Formula & Space group & System & measured & Functional & Result \\
\hline
Ti4CuSe8 & I-4m2 & neutral C interstitial, 26-atom cell & - & r2SCAN meta-GGA & maximum host-atom displacement 0.997 Å \\
24R-SiC & R3m & - & band gap = 2.73 eV (24-layer polytype, optical) & DFT-LDA & calculated widest gap in the density of states around E$_{F}$ 1.673 eV; calculated energy of the lowest unoccupied state relative to the highest occupied state 1.673 eV \\